DFT results

Crystal; Symmetry; Functional; Remark; Theoretical energy band gap [eV]; expt.
AlNaK2P2; Ibam; HSE06; -; 2.4; -
GeNb2O6; C2/c; HSE06; -; 2.9; -
Mn2CuCaO6; C2/m; r2SCAN+U; -; 2.1; -
ZrHf3C2; R-3m; r²SCAN; -; 0.0; -
Sn2Ge2O7; P-1; HSE06; -; 3.1; -
ZnSrBaP2; Cmc21; HSE06; -; 1.3; -
NbO2 (niobium dioxide); P21/c; HSE06; -; 1.2; NbO2 (I41/a): band gap = 0.88 eV
TiBi2O5; Cmc21; DD-r2SCANH with spin-orbit coupling; -; 4.2; -
BeP2N4 (beryllium phosphorus nitride); R-3; DD-RSH-CAM; -; 6.7; -
CrMg2Y3S8; R-3m; HSE06; -; 2.3; -
Zn2Na2Si2O7; Ama2; HSE06; -; 5.3; -
SnY2Se; I41/amd; r2SCAN+rVV10; -; 0.0; -
Sn2Cd2AsP3; C2; HSE06; -; 1.0; -
beta-lithium sulfate; P21/c; HSE06; -; 8.1; -
TbCsS2; P63/mmc; r²SCAN; 4f levels left out; 2.6; -
Tm2EuO4; Pnma; HSE06; 4f levels left out; 2.0; -
ZnGeAsP; Cc; DD-r2SCANH with spin-orbit coupling; -; 1.5; -
Nb6Sr14O29; P1; HSE06; -; 5.1; -
AlInNa2Te4; I-4; HSEsol; -; 2.6; -
Sn2BeMgAs4; I-4; B3LYP; -; 1.4; -
stannite GaZn2CuSe4; I-42m; HSE06; -; 1.8; -
AlGaMgTe4; I-4; G0W0 with spin-orbit coupling; -; 2.5; -
struvite-type TlMgAsO4·6H2O; -; an optimally tuned hybrid with spin-orbit coupling; -; 7.2; -
Al3RuSc2; P63/mmc; r2SCAN+rVV10; -; 0.0; -
SnAl2O4; Ama2; HSEsol; -; 4.6; -
Zn2Si2AsP3; C2; HSE06; -; 1.9; -
Ga2Cu2Te3S; C2; HSE06; -; 1.4; -
TiSrN2; P4/nmm; G0W0 with spin-orbit coupling; -; 2.0; band gap = 1.63 eV (polycrystal, optical absorption edge)
Cd2MgS3; Cmc21; DD-RSH-CAM with spin-orbit coupling; -; 3.7; -
Sc5AsS4; Immm; r²SCAN; -; 0.0; -
SnGa4Se7; Pc; HSE06; -; 2.6; band gap = 2.55 eV (monoclinic, single crystal)
Li11ZrAs5; Cm; DD-r2SCANH with spin-orbit coupling; -; 1.6; -